Computed values

BiSbO4 [P-1], at 5 GPa by HSE06@PBE -> calculated smallest direct gap 3.382 eV
CuAgB2H8 [P3m1] by GW (G₀W₀@PBE) -> calculated smallest direct gap 3.768 eV
KScCd2F8 [Cm] by rev-vdW-DF2 -> calculated smallest direct gap 3.502 eV
ZnPbO$_{2}$ [P4/nmm], (001) biaxial strain, ε = +1% by PBE+D3(BJ) -> calculated smallest direct gap 0.864 eV
KTlTeI6 [P42/mmc], at 3 GPa by HSE06@PBE -> calculated smallest direct gap 1.553 eV
In2GaAlAs4 [Pmm2], -2.4% biaxial strain in the (100) plane, other dimensions held by PBE+D4 -> calculated smallest direct gap 0.471 eV
Zn$_{2}$PCl [P3m1] by HSEsol -> calculated smallest direct gap 0.295 eV
TiO$_{2}$ (titania) [P6$_{2}$22] by GGA-PBE -> calculated smallest direct gap 3.398 eV [lab value: TiO2 (anatase, I41/amd): smallest direct gap 3.5 eV]
TiSnS4 [I-4] by GW (G₀W₀@PBE) -> calculated smallest direct gap 2.427 eV
PbF$_{4}$ (lead tetrafluoride) [I4/mmm], fixed SnF$_{4}$ cell by HSEsol -> calculated smallest direct gap 3.753 eV
alpha-tungstic oxide [P4/nmm], (110) biaxial strain, ε = -4.5% by GW (G₀W₀@PBE) -> calculated smallest direct gap 1.188 eV [lab value: unstrained WO3 (P21/c): smallest direct gap 3.5 eV (direct optical gap, photoelectrochemical)]
GeBi$_{2}$SeTe$_{3}$, free-standing 2D crystal by GGA-PBEsol (remark: doubtful: the gap is so narrow that the bands may be crossed or inverted) -> calculated smallest direct gap 0.497 eV
rutile germanium oxide [P4$_{2}$/mnm] by GW (G₀W₀@PBE) -> calculated smallest direct gap 3.644 eV [lab value: band gap 4.68 eV (rutile, 10 K, optical absorption)]
rock-salt CaS [Fm-3m] by r²SCAN+D3(BJ) -> calculated smallest direct gap 3.635 eV [lab value: smallest direct gap 5.34 eV (NaCl type, single crystal, 2 K, direct gap at X point)]
ZnSnO3 [C2/m] by GGA-PBE -> calculated smallest direct gap 1.561 eV [lab value: ZnSnO3 (R-3): band gap 3.7 eV (powder, optical absorption)]
HgZn5Te6 [Cm] by HSE06@PBE -> calculated smallest direct gap 1.644 eV